## Ge4SSeTe2 (Pm)
r2SCAN+rVV10 results
direction-averaged hole mass mh (harmonic mean): 0.211 m_0

## Li2CdSnS4 (Pmn21, #31), +3% biaxial strain in the (010) plane
HSE06@PBE results
calculated lowest direct band-gap energy E_dir: 2.712 eV
observed: unstrained Li2CdSnS4 (Pmn21): optical gap = 3.26 eV (diffuse-reflectance spectroscopy)

## SnPSe3 (C2/m, #12)
rev-vdW-DF2 results
atomic volume: 28.3 A^3/atom
observed: SnPSe3 (P21/c): volume = 25.25 Å³/atom (diffraction)

## Co7Cu (C2/m, #12), -1% uniaxial strain along [001]
PBEsol results
distance from Cu to its farthest first-shell neighbor: 2.484 Å
⟨ε⊥⟩: 0.399 %

## Au3In (Fm-3m, #225)
r²SCAN results
remark: without LO-TO splitting
ω_max(Γ): 117 cm-1

## Cd3GaN (Pm-3m)
PET-OMat-S (machine-learned potential) results
arithmetic mean of the Voigt and Reuss shear moduli: 9.48 GPa
aggregate Young's modulus Y (VRH): 27.12 GPa
single-crystal elastic constant C11: 76.24 GPa
single-crystal elastic constant C12: 57.99 GPa
single-crystal elastic constant C44: 9.73 GPa
VRH Poisson's ratio: 0.429

## Pb2NiNb2O8 (P21/m, #11)
PBE+U results
net spin moment: 0.15 μ_B/atom

## MgCd2HgSe4 (Pmm2)
GLLB-SC results
calculated E_gap: 1.30 eV

## Co2Si (dicobalt silicide) (P63/mmc, #194), at 16 GPa
PW91 results
electronic density of states near the Fermi level (within about 0.2 eV): 0.772 states/eV per atom

## InAlN2 (I-42d)
PBE results
density: 5.401 g/cm³
⟨dNN⟩: 1.980 Å
lattice constant a: 4.745 Å
c: 9.276 Å
minimum pair distance r_min around In sites: 2.184 Å

## ordered Ga0.5Al0.5BN2 (Cm, #8)
GW (G0W0@PBE) results
calculated E_gap: 5.42 eV

## LaYO3 (P3m1)
MACE-MPA-0+D3(BJ) (machine-learned potential) results
atomic volume: 14.9 A^3/atom